Computed values

With perturbation theory (r2SCAN), we obtain for CdAlON in Pmc21 a high-frequency dielectric constant ε_∞ used in the AMSET calculation of 4.7.

Calculations on the (0 1 1) facet of Ge1 O8 W2 in #13 with r2SCAN yield an ionization potential of 9.16 eV.

With r2SCAN, we obtain for half-Heusler YNiSb (temperature: 600, carriers: electrons, doping: 19) a second-best-axis μ_n at 600 K computed with AMSET of 75 cm²/(V s), a ratio of POP to total scattering rate for electrons in the pristine crystal at T = 600 K of 92 %, a polar optical phonon scattering rate of electrons in the pure crystal at 600 K of 32.2 per ps, an electron mobility at n = 10¹⁹ cm⁻³ and 600 K (AMSET) of 62 cm²/(V s), a σ (AMSET, n_e = 10¹⁹ cm⁻³, T = 600 K) of 120 S/cm and a maximum n-type power factor along the best axis at 600 K (AMSET) of 134.2 μW/(cm K²).

Calculations on the (1 0 1) facet of As4 Be1 Cd1 Sn2 in #82 with r2SCAN (remark: may be polar) yield a surface energy σ of 0.77 J/m².

Calculations on Cd1 Cu2 Ge1 Se2 Te2 in #42 with r2SCAN+rVV10 yield an average volume per atom of 25.4 A^3/atom.

In experiments on N4 W1 Zn3 (Pmn21), the band gap is 4.0 eV (powder, diffuse reflectance). With G0W0 with spin-orbit coupling, we obtain for N4 W1 Zn3 in #31 a computed energy gap of 3.78 eV.

Calculations on Rh3CdB in Pm-3m with r2SCAN yield an average volume per atom of 13.9 A^3/atom.

Calculations on PrGeH in Cmcm with r2SCAN (remark: without scattering by electrons; metallic, and in good metals electrons carry most of the heat; the lattice part leaves out scattering by electrons, so may be too high) yield a lattice contribution to the thermal conductivity along a at 300 K (Boltzmann transport, r2SCAN functional) of 12.67 W/mK, a lattice thermal cond. κ_latt ∥ b (T = 300 K, r2SCAN, Boltzmann eq.) of 7.64 W/mK, a κ_L along c at 300 K (r2SCAN-BTE) of 16.64 W/mK, an isotope-pure κ_ph at T = 300 K, averaged over directions (BTE, r2SCAN) of 13.00 W/mK and a max. principal κ_L (300 K, BTE, r2SCAN) of 16.64 W/mK.

In the lab, VN (Fm-3m) shows a resistivity of 85 μΩ cm (295 K, handbook value). With PBEsol, we obtain for WC-type VN a bulk resistivity at room temperature of 18.9 μΩ·cm.

With r2SCAN+rVV10, we obtain for Al2 Mg1 S2 Te2 in #166 a ρ of 3.62 g/cc, an energy relative to competing phases of 11 meV atom⁻¹ and a cohesive energy of the solid of 3.96 eV/atom.

With r2SCAN+rVV10, we obtain for Ga2 O11 Si4 in #2 a shear modulus μ of 35 GPa and a modulus of elasticity of 90 GPa.

With r2SCAN, we obtain for Fe5 Ga1 Ge2 in #63 a computed energy gap of 0.00 eV.